Simulation summary

formula & space group & system & functional & result & experiment \\
\hline
Al2PtLa & Cmcm & - & r²SCAN & volume 21.4 Å³ per atom & - \\
WLuN3 & Pmc2_1 & - & r2SCAN+rVV10 & density 11.49 g/cm³; energy above competing phases 6 meV/atom; cohesive energy 6.70 eV/atom & - \\
RuAgF7 & C2/c & - & r2SCAN+rVV10 & volume 14.7 Å³ per atom & RuAgF7 (P21/c): volume 14.41 Å³/atom (diffraction) \\
VBaO3 & Cmc2_1 & - & r2SCAN+U & formation energy -2.88 eV per atom & - \\
Bi5MnCe3 & P6_3/mcm & - & GGA-PBE & formation energy -0.53 eV per atom & - \\
La3HgN & Imma & - & r²SCAN & formation energy -0.94 eV per atom & - \\
FeSr2As2 & Ibam & - & r2SCAN+rVV10 & density 4.83 g/cm³; cohesive energy 3.99 eV/atom & - \\
In4Mn2O9 & Cm & - & r2SCAN+U & formation energy -1.91 eV per atom & - \\
BaPb2TeO6 & C2/m & - & r2SCANh & magnetic moment 0.00 μB per atom & - \\
CoCrS2 & R-3m & - & GGA-PBE & formation energy -0.30 eV per atom & - \\
VZnCl4 & Pmc2_1 & - & r2SCAN linear response, Monte Carlo & Néel temperature by linear response 240 K & - \\
RbScS2 & R-3m & - & r2SCAN+rVV10 & density 3.37 g/cm³; energy above competing phases -60 meV/atom; cohesive energy 4.82 eV/atom & - \\
double perovskite MoMnBa2O6 & - & - & GGA-PBE & magnetic moment 0.00 μB per atom & - \\
TiFeS2 & P2_1/m & - & GGA-PBE & volume 14.5 Å³ per atom & - \\
PdLa2Te3 & R3m & NM calculation & GGA-PBE & density 5.93 g/cm³; cohesive energy 4.52 eV/atom & - \\
K2LiAl3F12 & R-3m & - & r²SCAN & bulk modulus 54 GPa & - \\
TlNaRb2F6 & Fm-3m & - & HSE & calculated least direct gap 5.69 eV & - \\
Na2ClO4F & Pnma & - & r²SCAN & density 2.39 g/cm³; cohesive energy 3.16 eV/atom & - \\
V3Li2O5 & C2/m & - & r2SCAN+U & density 4.58 g/cm³; energy above competing phases 0 meV/atom & - \\
Rh12Fe3Ce & I4/mmm & - & r²SCAN & density 11.26 g/cm³; energy above competing phases 54 meV/atom; cohesive energy 5.40 eV/atom; states at Fermi level 0.77 per eV per atom & - \\
AlOsLiSi & F-43m & - & GGA-PBE & density 7.98 g/cm³; cohesive energy 4.81 eV/atom; states at Fermi level 0.59 per eV per atom & - \\
Bi2K3O2F5 & P4/nmm & - & r²SCAN & density 5.49 g/cm³; energy above competing phases 8 meV/atom; cohesive energy 3.86 eV/atom & - \\
HfNiO3 & R-3 & - & r2SCAN+U & volume 11.3 Å³ per atom & - \\
C15 Fe2Ti & - & - & r²SCAN & largest atomic moment 2.49 μB; magnetisation 0.99 T; size of the spin polarisation at Fermi level 6 % & Fe2Ti (P63/mmc): ordered moment 1.4 μB (for Fe, the largest, on the 6h site, at 4 K) \\